DFT results

Formula & Space group & Case & Functional & Remark & Result & experiment \\
\hline
trigonal BaSi$_2$ & #164 & - & TPSS & - & calculated bandgap energy 0.00 eV & BaSi2 (Pnma): band gap 1.24 eV (diffuse reflectance) \\
CaMgGe & Pnma & (100) surface, 11.1 Å film & HSE03+SOC & - & surface energy γ 0.85 J/m2 & - \\
MoTe2 & P-6m2 & As substituting for Te (site 2 of 3), 4.17% As & r²SCAN+rVV10 & doubtful & total magnetization of the cell 1 μB & - \\
Ag2 In3 La3 Rh1 & #157 & tin-on-indium substitution, 1/9 substitution & optB88-vdW & - & DOS near E$_F$ (about ±0.4 eV) 0.866 states/eV per atom & - \\
La4Ag3Sn & I4/mmm & (100) surface, 13.5 Å film & vdW-DF3-opt2 & - & DOS near E$_F$ (about ±0.2 eV) 1.189 states/eV per atom & - \\
ordered Mg$_{0.8}$Zn$_{0.2}$Ag & - & (110) film, thickness ~9 Å, Al replacing the outermost Mg atoms & HSE12s & - & calculated bandgap energy 0.00 eV & - \\
Np1 Ru2 Si2 & #139 & - & DFT-LDA & - & total magnetic moment per atom 0.67 μB per atom & - \\
Ba2TiS3Se & Immm & (010) surface, 12.2 Å film & DFT (PBEsol) & - & calculated bandgap energy 0.19 eV & - \\
Ba1 In2 Sb1 & #99 & neutral indium on the barium site, 32-atom supercell, referenced to the pure elements & HSE06 hybrid DFT & doubtful: it includes the strain energy of another functional's geometry & energy of formation 2.57 eV & - \\
In1 La1 Zn1 & #186 & lead-on-indium substitution, 1/8 substitution & MS1 & doubtful: it includes the strain energy of another functional's geometry & energy of substitution -0.03 eV & - \\
La3 Ni2 Rh1 Sn3 & - & (10-10) film, ≈13-Å-thick layer with the outermost La substituted by Y, indices in the ordered crystal's lattice basis & optB88-vdW & - & DOS near E$_F$ (about ±0.2 eV) 0.582 states/eV per atom & - \\
Cu3AsS4 & P-43m & Si substituting for S, 1 in 16 & MS-PBEl & doubtful: the average over energy may be far from the value at the Fermi level itself, and can even change the other way & DOS near E$_F$ (about ±0.4 eV) 0.365 states/eV per atom & - \\
Cu1 Ni1 Sn2 & #164 & indium-on-tin substitution, 1/18 substitution & HSE06 hybrid DFT & - & DOS near E$_F$ (about ±0.4 eV) 0.301 states/eV per atom & - \\
EuRu2As2 & - & (101) film, about 8 Å thick & DFT (PBEsol) & - & lattice parameter a 4.154 Å; unit-cell parameter b 11.18 Å; ⟨d$_{NN}$⟩ 2.525 Å; separation of the outermost nuclei along the surface normal 6.771 Å & - \\
ordered Sn$_{0.2}$Ge$_{0.8}$S$_{0.2}$Te$_{0.7}$Se$_{0.1}$ & #6 & - & r2SCAN meta-GGA & doubtful: it includes the strain energy of another functional's geometry & SnGe$_4$SSe$_4$–SnGe$_4$STe$_4$ mixing energy (R3m endmembers as reference) 3.802 meV atom⁻¹ & - \\
BaPd6Sb4 & P-6m2 & Ge substituting for Sb (9-fold site), 1 in 12 & HSE06 hybrid DFT & - & energy of substitution 0.25 eV & - \\